First-principles data

orthorhombic Ca2LaInS4 in #74, Imma ordered phase, 62% dissimilar pairs
functional: r2SCAN
enthalpy of formation: -1.96 eV/atom

orthorhombic Ag2CdSnSe4 in #40
functional: PBEsol
remark: doubtful: it relaxed to a cell whose proportions differ from the given one's by over 8%
enthalpy of formation: -0.22 eV/atom
measured: Ag2CdSnSe4 (orthorhombic, Cmc21): formation enthalpy -300.8 kJ/mol, or -0.3897 eV/atom (298 K, EMF)

tetragonal Ba2CoOsO6 in #139
functional: MVS
remark: not the ground state; doubtful
calculated Eg: 0.00 eV

orthorhombic ZrPt2 in #71
functional: PBEsol
frequency of the lowest Γ-point optical mode (negative values denote imaginary frequencies): 86.92 1/cm

monoclinic C4H4I2HgN2 in #15
functional: r²SCAN+D3(BJ)
I-site bond length averaged over the 10 nearest neighbours: 3.354 Å

Y3As2 in R-3m
functional: HSE06
frequency of the lowest Γ-point optical mode (negative values denote imaginary frequencies): 76.94 1/cm

Pt5Al3 in Pbam
functional: PBEsol
B0: 224 GPa

monoclinic NbW2S5Te in #8, (010) biaxial strain, ε = -1.5%
functional: r²SCAN+D3(BJ)
mean atomic volume: 19.2 Å³/atom

WCo4Al5 in P4/mmm
functional: r2SCAN
single-crystal elastic constant C33: 257.3 GPa
single-crystal elastic constant C44: 146.5 GPa
largest on-site spin moment: 0.620 μ_B
Poisson's ratio νH in the Hill approximation: 0.254
polycrystalline longitudinal elastic wave velocity vl: 6.708 km/s
polycrystalline transverse sound velocity: 3.852 km/s

hexagonal CaZnSn in #194
functional: SevenNet-0 (machine-learned potential)
mean atomic volume: 25.0 Å³/atom
measured: CaZnSn (P63mc): volume 23.86 Å³/atom (diffraction)

Cs3RbRhO4 in Cm
functional: PBEsol
mean atomic volume: 23.0 Å³/atom

tetragonal LaCu2O4 in #88
functional: PBEsol+DMFT
largest paramagnetic-state d-shell local moment at long times: 0.306 μ_B
max. instantaneous d moment: 0.863 μ_B
mass enhancement m*/m: 2.106

rhombohedral ordered Mg0.25Hg0.75S in #160, in the unit cell of MgCd3S4
functional: evGW0@r²SCAN
calculated Eg: 0.84 eV

orthorhombic Ir3Ni2GeSi4 in #38
functional: BLYP
density of states within about 0.2 eV of the Fermi energy: 0.443 states/eV per atom

tetragonal Np2S5 in #137
functional: PBEsol
density of states within about 0.4 eV of the Fermi energy: 1.545 states/eV per atom
spin polarization P close to the Fermi level: 91.77 %

IrCo2GeSi2 in Amm2
functional: HSE06
remark: doubtful: it relaxed to a cell whose proportions differ from the given one's by over 8%
mean atomic volume: 12.2 Å³/atom